How well do first-principles methods describe C5H13ClN2O2 (P21)?

### Volume
| source | value | notes |
|---|---|---|
| r2SCAN+rVV10 | 8.33 Å³/atom | calculated |
| measured | 8.52 Å³/atom | 100 K, diffraction |